| Compound | Space group | Case | Method | Remark | Result | experiment |
|---|---|---|---|---|---|---|
| ordered Sn0.5Ge0.5AuP2 | I-42m, No. 121 | - | HSE06 | - | theoretical band gap 0.0 eV | - |
| TaMoN | P4/nmm, No. 129 | - | LDA | doubtful: it includes the strain energy of another functional's geometry | energy of formation -1.0 eV/atom | - |
| BaLu2PdO5 | P4/mbm, No. 127 | on the lattice of BaLa2PdO5 | HSE06 | - | theoretical smallest direct gap 3.701 eV; median energy of the optical transitions 8.686 eV | - |
| CS14 | R-3m, No. 166 | at 1.5 GPa | HSE06+D3(BJ) | without LO-TO splitting | top optical phonon 1562 cm-1 | - |
| Hf4Zr2FeAs2 | Amm2, No. 38 | -1% uniaxial strain along [010] | SOGGA | - | density of states within about 0.2 eV of the Fermi level 0.876 states/eV per atom; energy relative to the unstrained cell 1.211 meV/atom; uniaxial stress, positive in tension -1.786 GPa | - |
| Al2Ti2O7 | C2/c | - | PBEsol | - | mean electron mass 2.43 m_e | - |
| Mg2Cu | P-3m1, No. 164 | - | MS1 | - | volume 18 Å³/atom | Mg2Cu (Fddd): volume = 18.22 Å³/atom (diffraction) |
| ordered Zr0.5Ti0.5SeTe | P3m1, No. 156 | at 3 GPa | TM | - | theoretical band gap 0.0 eV | - |
| C20H13Br2N | P-1, No. 2 | - | HSE06+D3 | - | density 1.643 g/cm³; mean distance to the nearest neighbour 1.193 Å; lattice constant a 9.216 Å; lattice constant b 9.785 Å; lattice constant c 11.27 Å; mean distance from the N site to its 3 nearest neighbours 1.395 Å | - |
| Sc4GeTe3 | Pm-3m, No. 221 | +2% biaxial strain in the (001) plane | HSE06 | - | density of states within about 0.2 eV of the Fermi level 0.310 states/eV per atom | - |
| Pd7Al3 | C2/m | -2.4% biaxial strain in the (010) plane, other dimensions held | HSE06 | - | density of states within about 0.2 eV of the Fermi level 0.223 states/eV per atom; energy relative to the unstrained cell 20.28 meV/atom; mean in-plane stress, positive in tension -9.938 GPa | - |
| Ta8Ru3Zn | P4/mmm | at 12 GPa | LDA | - | density of states within about 0.4 eV of the Fermi level 0.721 states/eV per atom | - |
| FePdB2 | Imma | spins alternating (100) planes | PBEsol | - | density of states within about 0.4 eV of the Fermi level 0.545 states/eV per atom; largest spin moment on one atom 0.815 μB; energy relative to the ferromagnetic start 10.31 meV per Fe atom | - |
| ordered In0.625Ga0.375Se | P3m1, No. 156 | +2% uniaxial strain along [11-20] | HSE06@PBE | - | theoretical band gap 0.9 eV | - |
| ordered Ga2CS0.5Se0.5 | I-4, No. 82 | on the lattice of Al4C2SSe | PBEsol | - | elastic Debye temperature 448.4 K | - |
| Au2CuSb | P4/mmm, No. 123 | on the lattice of Au2CuBi | MS0 | - | theoretical band gap 0.0 eV | - |
| CuCdAlSe3 | Cm | - | r²SCAN | - | energy of formation -0.7 eV/atom | - |
| C22H25Br2NO2S2Pb | P-1, No. 2 | - | HSE06+D3(BJ) | doubtful: the cell isn't fully relaxed | theoretical band gap 2.6 eV | - |
| CuNCO | P2_1/m, No. 11 | +1.5% biaxial strain in the (001) plane, other dimensions held | G0W0+BSE | - | binding energy of the lowest direct exciton 1.398 eV; energy of the lowest bright exciton 4.333 eV; refractive index at 589 nm with excitons 1.905 | - |
| 1T-Sc2CCl2 | P-3m1, No. 164 | - | LDA | - | mean electron mass 0.51 m_e | - |
| LiHg2AlSe4 | I-4 | - | vdW-DF3-opt2 | - | energy of formation -0.6 eV/atom | - |
| KTlO | C2/m, No. 12 | -2.4% uniaxial strain along [010] | WC | - | volume 23 Å³/atom | unstrained KTlO (C2/m): volume = 23.41 Å³/atom (diffraction) |
| PdAu6Sn | I4/mmm, No. 139 | on the lattice of PdAu6Ga | PBEsol | - | bulk modulus 204 GPa | - |
| Mn3PtN | P-4m2 | - | r²SCAN | - | bulk modulus 139 GPa | - |
| SrHOBr | P6_3mc, No. 186 | - | optB88-vdW | - | shear modulus (Hill average) 14.39 GPa; Young's modulus (Hill average) 38.35 GPa; elastic constant C11 64.23 GPa; elastic constant C12 32.27 GPa; elastic constant C13 20.84 GPa | - |
| CaO | Pm-3m | at 6 GPa | SCAN+rVV10 | - | theoretical band gap 3.2 eV | CaO (Fm-3m) at ambient pressure: optical gap = 6.9 eV (at an unstated temperature) |
| PtPd15 | P-6m2, No. 187 | - | PBEsol | without LO-TO splitting | top optical phonon 225 cm-1 | - |
| NaHgS | C2/m | - | PBEsol | - | mean distance from the S site to its first shell of neighbours 2.383 Å | - |
| Mn4Pt2LiCu | C222, No. 21 | - | r²SCAN | - | net moment 0.0 μB/atom | - |
| TaP | Cmcm, No. 63 | - | TM | - | volume 15 Å³/atom | - |
| Mo3Ru3AgAl | Pmm2 | - | PBEsol | - | volume 15 Å³/atom | - |
| SrGeSb2O8 | C2/m, No. 12 | - | MACE-MPA-0 (machine-learned potential) | - | shear modulus (Hill average) 31.43 GPa; Young's modulus (Hill average) 77.84 GPa; Poisson's ratio (Hill average) 0.238; longitudinal speed of sound in a polycrystal 4.331 km/s; transverse speed of sound in a polycrystal 2.539 km/s; elastic Debye temperature 339.1 K | - |